Calculated properties

Sn3P4 (R-3m) by PET-MAD-S 1.6 (machine-learned potential) => formation energy 0.0 eV per atom
Ca2RuIrSn4 (Pm) by r²SCAN => lattice constant a 4.318 Å, lattice constant b 7.582 Å, lattice constant c 5.860 Å, density 7.898 g/cm³, mean distance to the nearest neighbour 2.805 Å, mean distance from Ir to its 9 nearest neighbours 2.886 Å
alpha-LiGaO2 by G0W0+BSE => refractive index at 589 nm with excitons 1.941 [experiment: LiGaO2 (Pna21): refractive index = 1.7791 (single crystal, at 500 nm, greatest principal value)]
InMnGaF6 (P312) by r²SCAN => largest spin moment on one atom 4.437 μB
SrAgAlGa5 (P4mm) by HSE12s (remark: doubtful: the cell and its end members may not have kept one structure) => energy of mixing from SrAgAl6 and SrAgGa6 in the P4/mmm structure 11.57 meV/atom
Cu3Nb2O8 (P-1), substitutional Ti on the Nb site, 1 in 4 by r²SCAN (remark: not the ground state) => net spin moment of the cell 5 μB, largest spin moment on one atom 0.672 μB
Bi3O4I (P4/mmm) by DD-RSH-CAM => computed band gap 2.4 eV
ZrNb2CN2 (P-3m1), substitutional Pb on the Zr site, 1 in 4 by optB86b-vdW => density of states within about 0.4 eV of the Fermi level 0.355 states/eV per atom
BiS2 (C2/m) by HSE06+D3 => computed band gap 1.8 eV [experiment: optical gap = 1.1 eV (at an unstated temperature, by UV-Vis-NIR spectroscopy)]
YCu2Ga2 (I4/mmm), neutral vacant Cu site, 25-atom cell, from the pure elements by r²SCAN+SOC (remark: doubtful: it includes the strain energy of another functional's geometry) => formation energy 0.8 eV
Ti6Ni7 (R-3m), (10-11) surface, 4.0 Å film by MEAM (force field) => surface energy 2.9 J/m²
CoNiCu3 (R3m) by r²SCAN => volume 11 Å³ per atom
PbBPO5 (P3121), neutral Li interstitial, 24-atom cell, from the pure elements by HSE => formation energy 0.5 eV
Mn3Fe5 (R-3m), (11-20) surface, 3.6 Å film by GGA-PBEsol (remark: not the ground state; doubtful) => density of states within about 0.2 eV of the Fermi level 2.134 states/eV per atom
SrScPd2Al (I-4m2), substitutional Ga on the Al site, 1 in 5 by r²SCAN+SOC (remark: doubtful: it includes the strain energy of another functional's geometry) => substitution energy 0.0 eV
LaYFe2CSi2 (Cm) by GGA-PBEsol => volume 16 Å³ per atom
Ba2SnBiO6 (Fm-3m) by TPSS => formation energy -2.1 eV per atom
Y2Sc3InN6 (P4mm), substitutional Al on the In site, 1 in 4 by PET-OMat-S+D3(BJ) (machine-learned potential) => substitution energy -2.1 eV
Hf3ZrIr4Ni4 (Cm) by r²SCAN => density of states within about 0.4 eV of the Fermi level 0.687 states/eV per atom, energy of mixing from HfIrNi and ZrIrNi in the Cmcm structure 0.419 meV/atom
Bi2Sb2STe5 (P2/m), 2D sheet, 1 layer by rVV10 => ionization potential 5.4 eV
TaTe5 (Cmcm), 2D sheet, 1 layer by rVV10 (remark: doubtful) => work function 4.3 eV
ScRuNiZn (F-43m), (110) surface, 6.4 Å film by r²SCAN => mean distance to the nearest neighbour 2.540 Å, distance between the film's outermost nuclei 4.543 Å, shortest distance between two atoms 2.437 Å
ScSbTe (Pnma), (010) surface, 8.1 Å film by HSE (remark: doubtful) => computed band gap 0.3 eV
Ca2Cu3, film with its surfaces parallel to the (10-10) planes, about 11 Å thick, with Li for the outermost Ca by HISS => work function 3.4 eV
Ta2RuCoSi2 (R-3m), neutral H interstitial, 24-atom cell, from the pure elements by r²SCAN+SOC (remark: doubtful: it includes the strain energy of another functional's geometry) => formation energy -0.1 eV
Fe2P2O7 (C2/m), (010) surface, 11.9 Å film by PBEsol+DMFT => largest lasting moment of a d shell in the paramagnet 3.884 μB, largest instantaneous moment of a d shell 3.899 μB
Ru6IrAg (P4/mmm), neutral Ru on the Ag site, 32-atom cell, from the pure elements by BLYP (remark: doubtful: it includes the strain energy of another functional's geometry) => formation energy -2.3 eV
Hf3RhCo2Al3 (P-62m) by GGA-PBEsol => volume 16 Å³ per atom
ZnPbAsSb (I2_12_12_1) by HSE => computed band gap 0.0 eV
VAu3 (P6_3/mmc), (0001) surface, 6.9 Å film by GGA-PBEsol (remark: not the ground state) => density of states within about 0.2 eV of the Fermi level 1.230 states/eV per atom, spin polarisation near the Fermi level 67.32 %, largest spin moment on one atom 2.416 μB
Zn4SSe3 (P3m1), (11-20) surface, 3.9 Å film by HISS => ionization potential 7.1 eV
Nb8Ge (Fmmm), neutral vacant Nb site (next to 1 Ge and 13 Nb), 36-atom cell by r²SCAN => mean outward shift of the defect site's first shell of neighbours -0.038 Å, largest shift of a host atom 0.300 Å